Computed values

1. AlInP<sub>2</sub> in P3m1, neutral aluminum monovacancy (VAl), 36-atom supercell: B3LYP theoretical largest E<sub>g</sub> near the Fermi energy 1.584 eV, theoretical HOMO-LUMO energy gap ΔE<sub>HL</sub> 0.490 eV, maximum site-projected spin moment 0.124 μB; vs observed: Al0.5In0.5P (alloy, F-43m): smallest direct gap = 2.69 eV (film, 5 K)
2. Ba<sub>2</sub>O<sub>6</sub>SnZr in I4/m: DFT-PBE theoretical largest E<sub>g</sub> near the Fermi energy 4.051 eV, theoretical HOMO-LUMO energy gap ΔE<sub>HL</sub> 4.051 eV; vs observed: BaZr0.5Sn0.5O3 (alloy, Pm-3m): band gap = 4.2 eV (UV-vis diffuse reflectance at room temperature)
3. Cd<sub>2</sub>S<sub>3</sub>Sn in P-3m1, neutral interstitial argon atom (Ar<sub>i</sub>), 24-atom supercell: BLYP theoretical largest E<sub>g</sub> near the Fermi energy 0.290 eV, theoretical HOMO-LUMO energy gap ΔE<sub>HL</sub> 0.290 eV
4. Cu<sub>3</sub>NbSSe<sub>3</sub> in R3m, neutral niobium monovacancy (VNb), 32-atom supercell: DFT-PBE theoretical largest E<sub>g</sub> near the Fermi energy 0.922 eV, theoretical HOMO-LUMO energy gap ΔE<sub>HL</sub> 0.000 eV
5. ClCsO<sub>3</sub> in P2<sub>1</sub>/m: PBE0@PBE theoretical largest E<sub>g</sub> near the Fermi energy 8.030 eV, theoretical HOMO-LUMO energy gap ΔE<sub>HL</sub> 8.030 eV
6. GaS in R-3m, +2.4% biaxial strain in the (0001) plane: PBE+D3(BJ) theoretical largest E<sub>g</sub> near the Fermi energy 0.820 eV, theoretical HOMO-LUMO energy gap ΔE<sub>HL</sub> 0.820 eV; vs observed: GaS (3-layer polytype, R-3m): band gap = 2.55 eV (film, room-temperature photoluminescence)
7. Cl<sub>3</sub>K<sub>2</sub>Na in P-3m1, neutral interstitial hydrogen atom (H<sub>i</sub>), 24-atom supercell: HSE06@PBE theoretical largest E<sub>g</sub> near the Fermi energy 3.606 eV, theoretical HOMO-LUMO energy gap ΔE<sub>HL</sub> 3.606 eV, total magnetization of the cell 1 μB, maximum site-projected spin moment 0.236 μB
8. CsI<sub>3</sub> in Pnma, barium-for-cesium substitution (BaCs), 25% Ba doping: HSE06@PBE theoretical largest E<sub>g</sub> near the Fermi energy 2.069 eV, theoretical HOMO-LUMO energy gap ΔE<sub>HL</sub> 1.300 eV, total magnetization of the cell 1 μB, maximum site-projected spin moment 0.261 μB; vs observed: undoped CsI3 (Pnma): band gap = 1.79 eV (single crystal)
9. AlInO<sub>6</sub>Sc<sub>2</sub> in R3, neutral native oxygen interstitial (O<sub>i</sub>), 40-atom supercell: r2SCANh theoretical largest E<sub>g</sub> near the Fermi energy 5.357 eV, theoretical HOMO-LUMO energy gap ΔE<sub>HL</sub> 5.357 eV
10. wurtzite CdS, bromine-for-sulfur substitution (BrS), 1-in-24 replacement: r2SCAN+D3(BJ) theoretical largest E<sub>g</sub> near the Fermi energy 1.646 eV, theoretical HOMO-LUMO energy gap ΔE<sub>HL</sub> 0.000 eV; vs observed: undoped CdS (wurtzite, P63mc): band gap = 2.45 eV
11. HfSSe in P-3m1, neutral Se vacancy, 24-atom cell: HSEsol (remark: doubtful: the step to a band edge, which was taken from another method's bands, may not hold here) theoretical largest E<sub>g</sub> near the Fermi energy 0.780 eV, theoretical HOMO-LUMO energy gap ΔE<sub>HL</sub> 0.026 eV
12. La2Ti2O7 in Cmc21: DFT-PBEsol theoretical largest E<sub>g</sub> near the Fermi energy 2.810 eV, theoretical HOMO-LUMO energy gap ΔE<sub>HL</sub> 2.810 eV; vs observed: La2Ti2O7 (monoclinic perovskite, P21): band gap = 3.8 eV
13. S<sub>3</sub>SeSnZr in P3m1, neutral selenium on the tin site (SeSn), 24-atom supercell: r2SCAN+D3(BJ) theoretical largest E<sub>g</sub> near the Fermi energy 1.049 eV, theoretical HOMO-LUMO energy gap ΔE<sub>HL</sub> 1.049 eV
14. S<sub>4</sub>SnZr in P3m1, aluminum-for-tin substitution (AlSn), 1-in-4 replacement: DFT (LDA) theoretical largest E<sub>g</sub> near the Fermi energy 0.513 eV, theoretical HOMO-LUMO energy gap ΔE<sub>HL</sub> 0.000 eV
15. LuO<sub>8</sub>Si<sub>2</sub>Ta in I-4, neutral silicon monovacancy (VSi) (site 1 of 2), 24-atom supercell: HSE06@PBE theoretical largest E<sub>g</sub> near the Fermi energy 3.057 eV, theoretical HOMO-LUMO energy gap ΔE<sub>HL</sub> 2.420 eV, total magnetization of the cell 4 μB, maximum site-projected spin moment 0.436 μB
16. Mg5Zn2O7 in C2/m: HSE06@PBE theoretical largest E<sub>g</sub> near the Fermi energy 4.807 eV, theoretical HOMO-LUMO energy gap ΔE<sub>HL</sub> 4.807 eV
17. Ga<sub>2</sub>InO<sub>6</sub>Sc in R3, lead-for-indium substitution (PbIn), 1-in-4 replacement: DFT (r2SCAN) theoretical largest E<sub>g</sub> near the Fermi energy 1.702 eV, theoretical HOMO-LUMO energy gap ΔE<sub>HL</sub> 0.281 eV
18. HfO<sub>4</sub>Zr in I4<sub>1</sub>/a, nitrogen-for-oxygen substitution (NO), 12.5% N doping: HSE06@PBE theoretical largest E<sub>g</sub> near the Fermi energy 2.142 eV, theoretical HOMO-LUMO energy gap ΔE<sub>HL</sub> 2.142 eV, total magnetization of the cell 1 μB, maximum site-projected spin moment 0.272 μB
19. OsSi in R3, neutral silicon on the osmium site (SiOs) (13-fold site), 32-atom supercell at +1% (111) epitaxial strain: revTPSS (remark: doubtful: the moment doesn't fit the electron count, so bands are partly filled on this k-mesh) theoretical largest E<sub>g</sub> near the Fermi energy 0.248 eV, theoretical HOMO-LUMO energy gap ΔE<sub>HL</sub> 0.000 eV; vs observed: undoped OsSi (cubic FeSi type, P213): band gap = 0.34 eV (300 K)
20. GeHfO<sub>8</sub>Sn<sub>2</sub> in Cmm2: hybrid DFT (HSE06) theoretical largest E<sub>g</sub> near the Fermi energy 3.209 eV, theoretical HOMO-LUMO energy gap ΔE<sub>HL</sub> 3.209 eV
21. Mo<sub>2</sub>SeTe<sub>3</sub> in P3m1, +1.5% biaxial strain in the (0001) plane: rev-vdW-DF2 theoretical largest E<sub>g</sub> near the Fermi energy 0.397 eV, theoretical HOMO-LUMO energy gap ΔE<sub>HL</sub> 0.397 eV
22. wurtzite MgTe, neutral interstitial hydrogen atom (H<sub>i</sub>), 36-atom supercell: HSEsol theoretical largest E<sub>g</sub> near the Fermi energy 2.893 eV, maximum site-projected spin moment 0.092 μB; vs observed: undoped MgTe (β, wurtzite, P63mc): band gap = 3.49 eV (direct)
23. InGaSc2N4 in P3m1, neutral Ga-on-In antisite, 32-atom cell: DFT (r2SCAN) theoretical largest E<sub>g</sub> near the Fermi energy 1.842 eV, theoretical HOMO-LUMO energy gap ΔE<sub>HL</sub> 1.842 eV
24. alpha-Cr<sub>2</sub>O<sub>3</sub>: AM05+U theoretical largest E<sub>g</sub> near the Fermi energy 2.808 eV, theoretical HOMO-LUMO energy gap ΔE<sub>HL</sub> 2.808 eV; vs observed: band gap = 3.3 eV (crystalline)
25. AgCu3Cl2Br2 in Pm: rSCAN theoretical largest E<sub>g</sub> near the Fermi energy 0.716 eV, theoretical HOMO-LUMO energy gap ΔE<sub>HL</sub> 0.716 eV
26. alpha-GeTe in R3m, neutral Ge vacancy, under -1.5% of biaxial strain in the (0001) plane, 32-atom cell: DFT (r2SCAN) theoretical largest E<sub>g</sub> near the Fermi energy 0.212 eV, theoretical HOMO-LUMO energy gap ΔE<sub>HL</sub> 0.000 eV; vs observed: undoped GeTe (R3m): optical gap = 0.8 eV (crystalline, approximate absorption edge, probably Burstein-shifted above the true gap)
27. AgCuO in Cmme: mBJ theoretical largest E<sub>g</sub> near the Fermi energy 0.788 eV, theoretical HOMO-LUMO energy gap ΔE<sub>HL</sub> 0.788 eV
28. Y3ScIn4Al4N12 in P3m1: HSE06+D3(BJ) theoretical largest E<sub>g</sub> near the Fermi energy 2.677 eV, theoretical HOMO-LUMO energy gap ΔE<sub>HL</sub> 2.677 eV
29. chalcopyrite AgInSe<sub>2</sub>, lead-for-silver substitution (PbAg), 1-in-8 replacement: LAK theoretical largest E<sub>g</sub> near the Fermi energy 0.863 eV, theoretical HOMO-LUMO energy gap ΔE<sub>HL</sub> 0.000 eV; vs observed: undoped AgInSe2 (chalcopyrite, I-42d): band gap = 1.2 eV (298 K)
30. C<sub>2</sub>SiTi in P3m1, neutral carbon on the silicon site (CSi) (site 2 of 2), 32-atom supercell: vdW-DF-cx theoretical largest E<sub>g</sub> near the Fermi energy 0.853 eV, theoretical HOMO-LUMO energy gap ΔE<sub>HL</sub> 0.853 eV
31. Ba<sub>2</sub>GaO<sub>6</sub>Ta in P4/mmm, neutral interstitial hydrogen atom (H<sub>i</sub>), 30-atom supercell: DFT (r2SCAN) theoretical largest E<sub>g</sub> near the Fermi energy 2.413 eV, theoretical HOMO-LUMO energy gap ΔE<sub>HL</sub> 0.000 eV
32. hexagonal In2GaAlO6 in P-6m2: PBE+D3(BJ) theoretical largest E<sub>g</sub> near the Fermi energy 1.630 eV, theoretical HOMO-LUMO energy gap ΔE<sub>HL</sub> 1.630 eV